First-principles data

* CaZrNi2Sb2 in P-4m2: PBE ρ_calc 6.63 g cm⁻³, E_coh per atom 4.51 eV atom⁻¹, electronic density of states at the Fermi level N(E_F) 0.26 per eV per atom
* GdTaRu4Si3 in P4/nmm: r2SCAN maximum atomic magnetic moment μ_max 7.07 Bohr magnetons, magnetisation μ_0M 0.00 T, abs(P(E_F)) 0.0 %
* BaCu4As2 in R-3m: r2SCAN+rVV10 ΔE_f -0.41 eV atom⁻¹
* orthorhombic perovskite SmNiO3: PBE ρ_calc 7.65 g cm⁻³, E_hull (compound itself excluded from the hull) -38 meV atom⁻¹, electronic density of states at the Fermi level N(E_F) 0.22 per eV per atom
* emplectite BiCuS2: r2SCAN+D4 atomic volume 21.6 Å³ per atom; vs lab value: volume = 21.81 Å³/atom (diffraction)
* CaCd2F6 in Immm: r2SCAN net magnetization 0.00 μ_B/atom
* TiFeSi in Pnma: r2SCAN maximum atomic magnetic moment μ_max 2.21 Bohr magnetons, magnetisation μ_0M 0.58 T, abs(P(E_F)) 48 %, min(E_non-FM) − E_FM 23 meV per magnetic atom
* SeO2 in Cmce: r2SCAN+rVV10 ΔE_f -0.72 eV atom⁻¹; vs lab value: SeO2 (tetragonal, P42/mbc): formation enthalpy = -225.4 kJ/mol (298.15 K)
* CsMnCrF6 in Imma: PBE maximum atomic magnetic moment μ_max 4.09 Bohr magnetons, magnetisation μ_0M 0.00 T, min(E_non-FM) − E_FM -9 meV per magnetic atom
* Y3Bi5Se5S7 in Pm: r2SCAN+rVV10 ΔE_f -1.13 eV atom⁻¹
* ZrTi4N5 in R-3m: PBE net magnetization 0.00 μ_B/atom
* NSF in P1: r2SCAN+D4 atomic volume 17.6 Å³ per atom